DFT results

At the r2SCAN level, VPtSi (space group F-43m) shows a density of 9.361 g/cm³, a mean distance to the nearest neighbour of 2.509 Å, a lattice constant a of 5.794 Å and a mean distance from the Pt site to its 8 nearest neighbours of 2.509 Å.
According to PBE+D3(BJ), W3NbS8 (space group P-6m2) has a density of 7.064 g/cm³, a mean distance to the nearest neighbour of 2.421 Å, a lattice constant a of 3.188 Å, a lattice constant c of 24.07 Å and a mean distance from the Nb site to its 6 nearest neighbours of 2.441 Å.
At the PBEsol level, TiSi2 (titanium disilicide) (space group Fm-3m) shows a density of 3.411 g/cm³, a mean distance to the nearest neighbour of 2.543 Å, a lattice constant a of 5.873 Å and a mean distance from the Ti site to its 8 nearest neighbours of 2.543 Å. When TiSi2 (orthorhombic, Fddd) is measured, the density is 3.9 g/cm³.
According to PBE, In2GaPSb2 (space group P3m1) has a density of 5.141 g/cm³, a mean distance to the nearest neighbour of 2.649 Å, a lattice constant a of 4.432 Å, a lattice constant c of 10.89 Å and a mean distance from the P site to its 4 nearest neighbours of 2.648 Å.
At the PBEsol level, Sb2GaN3 (space group Cm) shows a density of 6.040 g/cm³, a mean distance to the nearest neighbour of 1.988 Å, a lattice constant a of 15.21 Å, a lattice constant b of 3.263 Å, a lattice constant c of 8.476 Å and a β of the conventional cell of 111.8 °.
At the PBEsol level, InNaO (space group P4/mmm) shows a density of 5.129 g/cm³, a mean distance to the nearest neighbour of 2.271 Å, a lattice constant a of 3.347 Å, a lattice constant c of 4.445 Å and a mean distance from the Na site to its 2 nearest neighbours of 2.367 Å.
According to r2SCAN, GeBi2S2Te2 (space group I-4m2) has a density of 6.425 g/cm³, a mean distance to the nearest neighbour of 2.890 Å, a lattice constant a of 5.899 Å, a lattice constant c of 12.03 Å and a mean distance from the Bi site to its 6 nearest neighbours of 2.958 Å.
According to r2SCAN, BaAl2SnO6 (space group P4/mmm) has a density of 6.323 g/cm³, a mean distance to the nearest neighbour of 2.005 Å, a lattice constant a of 3.801 Å, a lattice constant c of 7.379 Å and a mean distance from the Sn site to its 12 nearest neighbours of 2.552 Å.
At the PBEsol level, B20 manganese silicide (space group P2_13) shows a density of 6.168 g/cm³, a mean distance to the nearest neighbour of 2.260 Å, a lattice constant a of 4.472 Å and a mean distance from the Si site to its 13 nearest neighbours of 2.568 Å. In the lab, MnSi (P213) shows a density of 5.98 g/cm³ (cubic) and a = 4.56 Å.
At the PBEsol level, B2 nickel monoaluminide (space group Pm-3m) shows a density of 6.061 g/cm³, a mean distance to the nearest neighbour of 2.480 Å, a lattice constant a of 2.863 Å and a mean distance from the Al site to its 8 nearest neighbours of 2.480 Å. Experiment gives NiAl (Pm-3m) a density of 5.86 g/cm³ and a = 2.88 Å (B2, kappa-iii precipitate in cast nickel-aluminium bronze).
According to rVV10, WRe3Se5Te3 (space group P3m1) has a density of 9.022 g/cm³, a mean distance to the nearest neighbour of 2.626 Å, a lattice constant a of 3.494 Å, a lattice constant c of 26.46 Å and a mean distance from the Re site to its 6 nearest neighbours of 2.619 Å.
At the PBE+D3(BJ) level, SbBNAs (space group R3m) shows a density of 5.564 g/cm³, a mean distance to the nearest neighbour of 2.160 Å, a lattice constant a of 2.739 Å, a lattice constant c of 30.53 Å and a mean distance from the B site to its 3 nearest neighbours of 1.581 Å.
According to PBE, CdSiN2 (space group P3m1) has a density of 5.597 g/cm³, a mean distance to the nearest neighbour of 1.846 Å, a lattice constant a of 3.155 Å, a lattice constant c of 5.799 Å and a mean distance from the Cd site to its 4 nearest neighbours of 2.210 Å.
At the PBE level, Ti4AlN5 (space group C2/m) shows a density of 5.101 g/cm³, a mean distance to the nearest neighbour of 2.067 Å, a lattice constant a of 9.908 Å, a lattice constant b of 2.967 Å, a lattice constant c of 7.330 Å and a β of the conventional cell of 119.4 °.
At the PBEsol level, Au2AgSn2 (space group I4_1/amd) shows a density of 11.29 g/cm³, a mean distance to the nearest neighbour of 2.765 Å, a lattice constant a of 5.067 Å, a lattice constant c of 16.93 Å and a mean distance from the Au site to its 12 nearest neighbours of 3.117 Å.
At the PBEsol level, ZnSnAs2 (space group R3m) shows a density of 5.543 g/cm³, a mean distance to the nearest neighbour of 2.497 Å, a lattice constant a of 4.143 Å, a lattice constant c of 20.19 Å and a shortest distance from Sn to another atom of 2.579 Å. In experiments on ZnSnAs2 (I-42d), the density is 5.53 g/cm³ (298 K, pycnometry).
According to PBE, In2AlP2Sb (space group I4mm) has a density of 5.143 g/cm³, a mean distance to the nearest neighbour of 2.625 Å, a lattice constant a of 3.704 Å, a lattice constant c of 20.73 Å and a mean distance from the Al site to its first shell of neighbours of 2.637 Å.
At the PBE level, ε-FeSi-type nickel monosilicide shows a density of 6.247 g/cm³, a mean distance to the nearest neighbour of 2.366 Å, a lattice constant a of 4.519 Å and a mean distance from the Ni site to its 13 nearest neighbours of 2.588 Å. As measured, NiSi (orthorhombic, Pnma) has a density of 5.97 g/cm³ (calculated from X-ray lattice constants).
According to PBEsol, Co3NiFe8 (space group Pm-3m) has a density of 7.253 g/cm³, a mean distance to the nearest neighbour of 2.329 Å, a lattice constant a of 5.385 Å and a mean distance from the Fe site to its 4 nearest neighbours of 2.332 Å.
At the PBEsol level, SbAlO3 (space group R3m) shows a density of 5.823 g/cm³, a mean distance to the nearest neighbour of 1.899 Å, a lattice constant a of 5.366 Å, a lattice constant c of 6.750 Å and a mean distance from the Sb site to its 6 nearest neighbours of 2.439 Å.
According to PBE, ordered SnZr0.5Ti0.5O3 (space group Amm2) has a density of 5.390 g/cm³, a mean distance to the nearest neighbour of 2.000 Å, a lattice constant a of 3.934 Å, a lattice constant b of 7.883 Å, a lattice constant c of 9.387 Å and a mean distance from the Sn site to its 8 nearest neighbours of 2.669 Å.
At the PBEsol level, CoAs (space group Pnma) shows a density of 8.633 g/cm³, a mean distance to the nearest neighbour of 2.280 Å, a lattice constant a of 5.246 Å, a lattice constant b of 3.427 Å, a lattice constant c of 5.729 Å and a mean distance from the Co site to its 6 nearest neighbours of 2.380 Å. Measurements on it find a density of 8.22 g/cm³ (orthorhombic, 298 K) and a = 5.282, b = 3.488, c = 5.865 Å (powder X-ray diffraction, on the paper's own axes).
At the PBEsol level, Li2VBiO6 (space group R3) shows a density of 5.570 g/cm³, a mean distance to the nearest neighbour of 1.918 Å, a lattice constant a of 5.207 Å, a lattice constant c of 14.09 Å and a mean distance from the V site to its 6 nearest neighbours of 1.906 Å.
According to PBEsol, Ge2CoZnS4 (space group P4/mmm) has a density of 3.798 g/cm³, a mean distance to the nearest neighbour of 2.283 Å, a lattice constant a of 4.359 Å, a lattice constant c of 9.155 Å and a mean distance from the Ge site to its 8 nearest neighbours of 2.939 Å.
At the PBEsol level, LiBe2BO3F2 (space group R32) shows a density of 2.414 g/cm³, a mean distance to the nearest neighbour of 1.569 Å, a lattice constant a of 4.405 Å and a mean distance from the Li site to its 6 nearest neighbours of 2.572 Å.
At the PBEsol level, SrPbZrNbO6 (space group I-4) shows a density of 7.106 g/cm³, a mean distance to the nearest neighbour of 2.147 Å, a lattice constant a of 5.713 Å, a lattice constant c of 8.234 Å and a mean distance from the Nb site to its 6 nearest neighbours of 2.015 Å.
According to r2SCAN, CoTiF6 (space group Fm-3m) ((001)-plane biaxial strain: -3%) (remark: not the ground state) has a density of 3.305 g/cm³, a mean distance to the nearest neighbour of 1.857 Å, a shortest distance from Ti to its first shell of neighbours of 1.843 Å and a longest distance from Ti to its first shell of neighbours of 1.864 Å.
At the PBEsol level, LaO (lanthanum monoxide) (space group Fm-3m) shows a density of 7.793 g/cm³, a mean distance to the nearest neighbour of 2.546 Å, a lattice constant a of 5.092 Å and a mean distance from the La site to its 6 nearest neighbours of 2.546 Å. As measured, it has a = 5.145 Å (polycrystal, 295 K, synchrotron powder XRD).
At the PBEsol level, GaAl5As6 (space group P3m1) shows a density of 3.955 g/cm³, a mean distance to the nearest neighbour of 2.456 Å, a lattice constant a of 4.006 Å, a lattice constant c of 19.76 Å and a mean distance from the As site to its 4 nearest neighbours of 2.459 Å.
According to PBEsol, La2O3 (lanthanum sesquioxide) (space group P6/mmm) (initial symmetry P-62m) has a density of 4.843 g/cm³, a mean distance to the nearest neighbour of 2.439 Å, a lattice constant a of 6.299 Å, a lattice constant c of 3.251 Å and a shortest distance from La to another atom of 2.439 Å. When La2O3 (P-3m1) is measured, the density is 6.58 g/cm³.
At the PBEsol level, Hg2ZnN2 (space group I4/mmm) shows a density of 10.73 g/cm³, a mean distance to the nearest neighbour of 2.086 Å, a lattice constant a of 3.434 Å, a lattice constant c of 12.98 Å and a mean distance from the Hg site to its 5 nearest neighbours of 2.470 Å.
According to PBEsol, LaMnO3 (lanthanum manganese oxide) (space group R-3) (remark: not the ground state) has a density of 6.930 g/cm³, a mean distance to the nearest neighbour of 2.016 Å, a lattice constant a of 5.526 Å, a lattice constant c of 13.15 Å and a mean distance from the Mn site to its 6 nearest neighbours of 1.971 Å. Experiment gives LaMnO3 (distorted perovskite, pseudocubic) a density of 6.89 g/cm³ (calculated from crystal structure).